DFT results

When the Cr-Pt-Pd-Ni compound Cr4PtPd2Ni3 in P4mm is calculated with PBEsol (remark: not the ground state; doubtful), the largest spin moment on one atom is 0.321 μB.

When LiMgFeO3 (lithium magnesium iron oxide) in Imm2 (+0.75% [001] uniaxial strain) is calculated with SCAN, the largest spin moment on one atom is 4.052 μB.

When Ni3As2SnP5 in P2_1/m is calculated with PBE, the largest spin moment on one atom is 0.000 μB.

We ran r2SCAN+rVV10 on Ge2MnSe4 in C2/m (parallel spin alignment) and found that its largest spin moment on one atom is 3.689 μB.

When RuAgF6 (ruthenium silver fluoride) in R-3 is calculated with LDA, the largest spin moment on one atom is 1.462 μB.

When CsMnBr3 in P63/mmc is calculated with r2SCAN (remark: not the ground state), the largest spin moment on one atom is 4.599 μB and the orbital moment of the most magnetic element is 0.013 μB. In experiments on it, the ordered moment is 3.3 μB (for Mn, neutron diffraction).

We ran r2SCAN+rVV10 on C4H16Cl4FeN2 in P2_1/c (at p = 1 GPa) and found that its largest spin moment on one atom is 3.471 μB.

When an atomically thin sheet of CuCl2 (copper chloride) (-1.2% in-plane uniaxial strain perpendicular to the shortest lattice vector) is calculated with HSE03, the largest spin moment on one atom is 0.620 μB.

When LaCuV2O7Cl in P4/mmm is calculated with HSE06, the largest spin moment on one atom is 0.757 μB.

When MnGaO3 (manganese gallium oxide) in P6_3/mmc is calculated with HSE06, the largest spin moment on one atom is 4.043 μB.

We ran LDA on ScMnAsO in P4/nmm (parallel spin alignment) and found that its largest spin moment on one atom is 1.491 μB.

We ran PBEsol on Ca2LuRuO6 in C2/m and found that its largest spin moment on one atom is 1.928 μB.